GGA-PBE predicts that GaAlNP in R3m has a lattice constant a of 3.548 Å and a lattice constant c of 17.55 Å. PET-OMAD-S (machine-learned potential) gives In2GaSb3 in P3m1 a bulk modulus of 44 GPa. HSE06@PBE gives diaspore-type HGaO2 (010) (7.4 Å film) an electron affinity of 3.73 eV. GGA-PBE gives a neutral Ni vacancy (site 2 of 2) in Ni6MnO8 in R-3m (30-atom cell) (remark: doubtful) a net spin moment of the cell of 6 μB. GGA-PBE predicts that the (10-10) surface of PdTe2 in P-3m1 (7.1 Å film) has a surface energy of 0.26 J/m². PET-OMAD-S (machine-learned potential) predicts that Sn2MoWO10 in Pm has a shear modulus (Hill average) of 14.85 GPa, a Young's modulus (Hill average) of 37.94 GPa, a highest zone-centre vibration of the computed cell of 1002 cm⁻¹, a Poisson's ratio (Hill average) of 0.278, a longitudinal speed of sound in a polycrystal of 3.086 km/s and a transverse speed of sound in a polycrystal of 1.712 km/s. r²SCAN predicts that the (010) surface of HfZrTiN3 in Imm2 (4.4 Å film) has a density of states within about 0.2 eV of the Fermi level of 0.508 states/eV per atom. rev-vdW-DF2 predicts that a 2D sheet of 2H graphite (carbon) (1 layer) has a cleavage energy of 0.36 J/m². r²SCAN gives Mn2Fe2Co (100) in C2/m (11.5 Å film) a density of states within about 0.2 eV of the Fermi level of 0.799 states/eV per atom, a spin polarisation near the Fermi level of 16.98 % and a largest spin moment on one atom of 3.529 μB. LDA predicts that iridium oxide in Pa-3 has a density of states within about 0.4 eV of the Fermi level of 0.621 states/eV per atom. r²SCAN gives the (100) surface of FeB-type HfSi in Pnma (13.7 Å film) a density of states within about 0.2 eV of the Fermi level of 0.409 states/eV per atom. PET-MAD-S 1.6 (machine-learned potential) predicts that Al10Sb5PAs4 in P1 has a shear modulus (Hill average) of 33.81 GPa, a Young's modulus (Hill average) of 85.13 GPa, a highest zone-centre vibration of the computed cell of 384.1 cm⁻¹ and an energy of mixing from Al5P3As2 and Al5Sb3As2 in the Imm2 structure of 14.18 meV/atom. PBE+D3(BJ) predicts that a sheet of PdTa2Se5 in Cmcm (1 layer) has an energy of formation of -0.56 eV per atom. LDA predicts that MgMn6Al3As3 in P-6m2 has a density of states within about 0.4 eV of the Fermi level of 0.821 states/eV per atom, a spin polarisation near the Fermi level of 17.13 % and a largest spin moment on one atom of 1.805 μB. GGA-PBE gives B2 CoFe (110) in Pm-3m (12.1 Å film) a density of states within about 0.2 eV of the Fermi level of 0.612 states/eV per atom, a spin polarisation near the Fermi level of -54.86 % and a largest spin moment on one atom of 2.891 μB. GGA-PBEsol gives the (311) surface of Sn in Fm-3m (8.6 Å film) (remark: doubtful: the cells may differ in a second way, such as a distortion that only some of them made, so their differences needn't come from the stated change) a surface energy of 0.47 J/m². Measurements on Sn (I41/amd) find a mean surface energy of 0.685 J/m² (in Sn vapour, wire stretching). revTPSS gives a 2D sheet of SnCrTe3 a largest spin moment on one atom of 3.070 μB. HSE06@PBE predicts that scheelite-type silver perrhenate (001) (8.5 Å film) has an ionization potential of 8.47 eV. r²SCAN gives a (001) film of WSi2 (about 12 Å thick) a density of states within about 0.2 eV of the Fermi level of 0.374 states/eV per atom. PBE+D3(BJ) gives a 2D sheet of HfSn3Se8 in P2/m (2 layers) (remark: doubtful: the gap is so narrow that the bands may be crossed or inverted) a calculated smallest direct gap of 0.654 eV. MACE-MPA-0+D3(BJ) (machine-learned potential) predicts that hexagonal InGaO3 in P63/mmc has a volume of 11.8 Å³ per atom. In experiments on InGaO3 (P63/mmc), the volume is 11.42 Å³/atom (diffraction). revTPSS gives lithium aluminate (001) in P41212 (9.4 Å film) a calculated band gap of 4.00 eV. optB88-vdW predicts that a neutral Li interstitial in GeSi7 in R3m (under +1% of biaxial strain in the (0001) plane ({111} on the underlying cubic axes), 32-atom cell, from the pure elements) (remark: doubtful: it includes the strain energy of another functional's geometry) has a defect formation energy of 0.61 eV. GGA-PBEsol gives Ti2SiGe in C2/m a volume of 14.9 Å³ per atom.